1. cubic SrSnO3 (Pm-3m), -2% uniaxial strain along [111]: DFT (PBE) volume 14 Å³ per atom [observed: unstrained SrSnO3 (Pnma): volume 13.07 Å³/atom (diffraction)]
2. 4H-silicon carbide, ε<sub>biax</sub> = +2.25% in the (0001) plane: MEAM (force field) energy relative to the unstrained cell 20.38 meV/atom, mean in-plane stress, positive in tension 13.54 GPa
3. hexagonal GaIn<sub>2</sub>LuO<sub>6</sub> (No. 187), using the ScIn<sub>2</sub>GaO<sub>6</sub> cell parameters: HSE06 hybrid DFT calculated smallest direct gap 3.483 eV
4. orthorhombic ZnBa<sub>2</sub>As<sub>2</sub> (No. 72): DFT (PBEsol) density 5.495 g/cm³, mean distance to the nearest neighbour 2.829 Å, lattice constant a 6.823 Å, lattice constant b 13.35 Å, lattice constant c 6.502 Å, mean distance from the As site to its 2 nearest neighbours 2.574 Å [observed: a = 6.878, b = 13.399, c = 6.541 Å (200 K, diffraction, on the paper's own axes)]
5. orthorhombic Fe<sub>2</sub>Mn (No. 67): MEAM (force field) lowest optical phonon at the zone centre (negative if imaginary) 51.25 cm⁻¹
6. tetragonal Sn5SSeTe3 (I4mm): AM05 (remark: doubtful: the gap is so narrow that the bands may be crossed or inverted) calculated band gap 0.1 eV
7. rhombohedral Sr<sub>2</sub>OS (No. 166): DFT (PBE) calculated band gap 2.5 eV
8. hexagonal VTi (No. 187): rVV10 volume 16 Å³ per atom
9. Bi<sub>3</sub>Tl<sub>2</sub>Pt<sub>4</sub>Br<sub>3</sub>, sheet, using the Pt<sub>4</sub>Tl<sub>2</sub>Bi<sub>3</sub>I<sub>3</sub> cell parameters: vdW-DF-cx (remark: doubtful) ionization potential 5.1 eV
10. monoclinic Ga<sub>3</sub>AsP<sub>2</sub>O<sub>12</sub> (No. 5), ε<sub>biax</sub> = +1.6% in the (100) plane: DFT (PBEsol) lowest optical phonon at the zone centre (negative if imaginary) 45.30 cm⁻¹, mean electronic relative permittivity 2.859, long-wavelength refractive index (mean over directions) 1.691
11. Pt (Fm-3m): r2SCAN meta-GGA density of states within about 0.2 eV of the Fermi level 1.742 states/eV per atom, mean Fermi velocity 4.293 10⁵ m/s, shear modulus (Hill average) 55.32 GPa, Young's modulus (Hill average) 155.4 GPa, elastic constant C11 332.2 GPa, elastic constant C12 242.4 GPa [observed: shear modulus 61 GPa (polycrystal, 291 K, pure, cast), Young's modulus 165 GPa (298 K), C11 358 GPa (extrapolated to 0 K), C12 251 GPa (fcc)]
12. tetragonal Ni<sub>2</sub>SeO (No. 123), at 7.5 GPa: revPBE net moment 0.2 μB per atom
13. CuInSe2 (P-4m2), at 1.5 GPa: vdW-DF2 lowest optical phonon at the zone centre (negative if imaginary) 45.53 cm⁻¹
14. ZB indium arsenide, ε<sub>biax</sub> = +1.5% in the (110) plane: PBEsol+D3(BJ)-ATM calculated band gap 0.0 eV [observed: unstrained InAs (F-43m): band gap 0.36 eV]
15. monoclinic Co<sub>7</sub>Rh (No. 12): PET-OMat-S (machine-learned potential) volume 11 Å³ per atom
16. monoclinic TaTiHf<sub>2</sub>N<sub>4</sub> (No. 10): MACE-MPA-0 (machine-learned potential) volume 11 Å³ per atom
17. tetragonal AlGaCu<sub>2</sub>Te<sub>4</sub> (No. 82), ε<sub>biax</sub> = -0.5% in the (001) plane: DFT (PBEsol) strain normal to the (001) plane 0.580 %
18. CoNiGeSi (P21/m): revPBE density of states within about 0.2 eV of the Fermi level 0.415 states/eV per atom
19. Al (Fm-3m): MACE-MPA-0 (machine-learned potential) shear modulus (Hill average) 27.56 GPa, Young's modulus (Hill average) 74.33 GPa, elastic constant C11 115.0 GPa, elastic constant C12 65.07 GPa, elastic constant C44 29.42 GPa, Poisson's ratio (Hill average) 0.348 [observed: shear modulus 26.1 GPa, Young's modulus 70 GPa (bulk), C11 107.3 GPa (fcc, single crystal, 298 K), C12 60.4 GPa (at room temperature, on a single crystal), C44 29 GPa (face-centred cubic, literature experiment), Poisson's ratio 0.34 (pure, soft)]
20. trigonal AlInYN<sub>3</sub> (No. 156), ε<sub>biax</sub> = -3% in the (0001) plane: DFT (PBEsol) volume 11 Å³ per atom
21. orthorhombic germanium dioxide (GeO<sub>2</sub>) (No. 46): DFT (PBEsol) density 3.017 g/cm³ [observed: GeO2 (α): density 6.239 g/cm³]
22. monoclinic Cu<sub>3</sub>AuGe<sub>4</sub> (No. 10): PET-OMAD-S (machine-learned potential) shear modulus (Hill average) 22.75 GPa, Young's modulus (Hill average) 63.67 GPa
23. monoclinic Co<sub>3</sub>TaNb<sub>2</sub> (No. 8): r2SCAN meta-GGA (remark: doubtful: it includes the strain energy of another functional's geometry) energy of formation 0.1 eV per atom
24. cubic cuprous oxide (Cu<sub>2</sub>O) (No. 224): GW (G₀W₀@PBE) calculated smallest direct gap 1.295 eV [observed: band gap 2.0 eV (0 K)]
25. carbon (C), sheet, -1% in-plane uniaxial strain perpendicular to the shortest lattice vector: PW91 lowest optical phonon at the zone centre (negative if imaginary) 813.2 cm⁻¹
26. monoclinic ordered HgS<sub>0.5</sub>Se<sub>0.5</sub> (No. 8): PET-OMAD-S (machine-learned potential) (remark: without LO-TO splitting) top optical phonon 263 cm⁻¹
27. SnGe<sub>2</sub>TeS<sub>2</sub>Se<sub>3</sub>, sheet: DFT (PBEsol) density of states within about 0.2 eV of the Fermi level 0.264 states/eV per atom
28. tetragonal strontium carbide: r2SCAN meta-GGA lowest optical phonon at the zone centre (negative if imaginary) 197.8 cm⁻¹
29. rhombohedral Zn<sub>2</sub>PI (No. 160), at 1.5 GPa: DFT (PBEsol) (remark: without LO-TO splitting) top optical phonon 358 cm⁻¹
30. wurtzite ZnS (P63mc), +2% biaxial strain in the (0001) plane: DFT (PBE) lattice constant a 3.923 Å, lattice constant c 6.237 Å, density 3.892 g/cm³, mean distance to the nearest neighbour 2.369 Å, shortest distance from Zn to its first shell of neighbours 2.369 Å, longest distance from Zn to its first shell of neighbours 2.386 Å [observed: unstrained ZnS (wurtzite 2H, P63mc): density 4.09 g/cm³ (X-ray density); unstrained ZnS (α, P63mc): a = 3.81, c = 6.26 Å (300 K)]
31. orthorhombic WCo (No. 51): PET-OMat-S (machine-learned potential) volume 13 Å³ per atom
32. hexagonal CuSrSb (No. 194): r2SCAN meta-GGA volume 26 Å³ per atom